DFT results

M05-2X predicts that PbNiC2O6 (R-3m) (at 7.5 GPa) has a maximum spin magnetic moment on a single atom of 1.806 μ_B.
LAK gives Ba2CoZnO2S2 (P3m1) (+3.6% biaxial strain in (0001), no Poisson relaxation) a maximum spin magnetic moment on a single atom of 2.568 μ_B.
r²SCAN+D3(BJ) gives O (P4_2/mnm) a maximum spin magnetic moment on a single atom of 0.659 μ_B.
HSEsol gives MnSO4 (Cmcm) (-3.6% biaxial strain in (001), no Poisson relaxation) a maximum spin magnetic moment on a single atom of 4.615 μ_B. When unstrained MnSO4 (Cmcm) is measured, the ordered moment is 4.8 μB (for Mn, 4.2 K, neutron powder diffraction).
DFT (PBEsol) gives Mg2MoInO6 (R3) (+2% biaxial strain in (0001), no Poisson relaxation) a maximum spin magnetic moment on a single atom of 0.466 μ_B, a strain energy per atom of 9.377 meV per atom and an average in-plane stress (tensile positive) of 7.130 GPa.
HSE06 hybrid DFT gives CdMnTe2 (Cm) (+2% biaxial strain in the (001) plane) a maximum spin magnetic moment on a single atom of 4.487 μ_B.
HSE06 hybrid DFT predicts that Ba2UCuO6 (I4/mmm) has a maximum spin magnetic moment on a single atom of 0.743 μ_B.
DD-r²SCANH predicts that KMnCl3 (Pm-3m) (pressure: 4 GPa) has a maximum spin magnetic moment on a single atom of 4.525 μ_B. Experiment gives KMnCl3 (α, Pnma) at ambient pressure an ordered moment of 4.6 μB (for Mn).